First-principles data

formula & space group & method & bulk modulus K [GPa] & expt. \\
\hline
KAl₃(SO₄)₂(OH)₆ & R3̄m & HSE06 & 56 & - \\
hcp Ru & P63/mmc & revTPSS & 350 & bulk modulus = 320.8 GPa (298 K, isothermal) \\
β-GaS & P6₃/mmc & HSE06+D3, Reuss's bound, as under hydrostatic pressure & 36 & bulk modulus = 37 GPa \\
L12 CoPt₃ & - & LDA & 289 & - \\
cubic BAs & - & optB86b-vdW & 134 & bulk modulus = 148 GPa (zinc blende) \\
Be & P63/mmc & BEEF-vdW & 125 & bulk modulus = 119 GPa (isothermal) \\
CdI2-type CoBr₂ & - & optB88-vdW & 26 & bulk modulus = 24.9 GPa \\
α-Sr3(PO4)2 & R-3m & RPBE & 64 & bulk modulus = 89.5 GPa (powder, room-temperature synchrotron XRD in multianvil press to 20 GPa) \\
aragonite-type SrCO₃ & - & r2SCAN & 65 & bulk modulus = 59 GPa (strontianite (aragonite type), single crystal, 298 K, adiabatic, from single-crystal stiffnesses, Brillouin spectroscopy) \\
hexagonal La₂O₃ & - & AM05 & 119 & bulk modulus = 113 GPa (powder, high-pressure equation of state) \\
half-Heusler ZrNiSn & - & optB86b-vdW & 129 & - \\
Mg₁₀Si₃O₁₄(OH)₄ & Pnn2 & PET-MAD, Reuss's bound at 300 K, on a structure that the potential relaxed and DFT didn't & 136 & Mg10Si3O14(OH)4 (superhydrous phase B, Pnnm): bulk modulus = 142.6 GPa (quartz pressure standard, diamond anvil cell) \\